DFT results

[PBEsol] orthorhombic SnSiO4 (space group Cmmm), +1.5% biaxial strain parallel to (010): longest distance from Sn to its first shell of neighbours = 2.074 Å
[GFN1-xTB (tight binding)] orthorhombic SbB3N4 (space group Imm2), same cell size and shape as AlB3N4 (remark: doubtful: it relaxed to a cell whose proportions differ from the given one's by over 8%): density of states within about 0.2 eV of the Fermi level = 0.460 states/eV per atom
[r2SCANh] CsCl-type RbBr (space group Pm-3m), +1.5% uniaxial strain along [110]: computed band gap = 5.57 eV; vs experiment: unstrained RbBr (Fm-3m): band gap = 7.7 eV (single crystal)
[PBE] IrCoSi4 (space group R-3m): formation energy = -0.38 eV/atom
[r2SCAN+SOC] rhombohedral LiBiTi2O6 (space group R3), -1% biaxial strain parallel to (0001): energy relative to the unstrained cell = 1.970 meV/atom, mean in-plane stress, positive in tension = -2.792 GPa
[r2SCAN] cubic BN (space group F-43m), under an applied pressure of 1.5 GPa (remark: without LO-TO splitting): highest zone-center phonon frequency = 1048 cm-1; vs experiment: BN (zinc blende (cubic), F-43m) at ambient pressure: highest zone-centre phonon = 1056 cm⁻¹ (Raman scattering)
[LDA] SrSi2 (space group P4132), +2.25% biaxial strain in the (001) plane, other dimensions held: computed band gap = 0.00 eV; vs experiment: unstrained SrSi2 (SrSi2 type, P4332): band gap = 0.04 eV (thermal gap from carrier density at 180-300 K, Hall carrier density)
[HSE06] trigonal Sc3GaAs4 (space group P3m1), same cell size and shape as In3GaAs4: computed smallest direct gap = 1.586 eV
[PBEsol] AuCu3-type ScIn3 (space group Pm-3m), -2.4% uniaxial strain along [111]: lowest optical phonon at the zone centre (negative if imaginary) = 90.35 cm⁻¹
[SevenNet-l3i5 (machine-learned potential)] monoclinic Sc4In3N7 (space group C2/m), [010] axis strained uniaxially by +2%: energy relative to the unstrained cell = 3.543 meV/atom, uniaxial stress, positive in tension = 4.521 GPa
[MACE-MPA-0 (machine-learned potential)] La3GeN3O2 (space group Fmm2): volume = 14.9 Å³/atom
[rVV10] C15 TaV2, same cell size and shape as HfV2: density of states within about 0.2 eV of the Fermi level = 1.459 states/eV per atom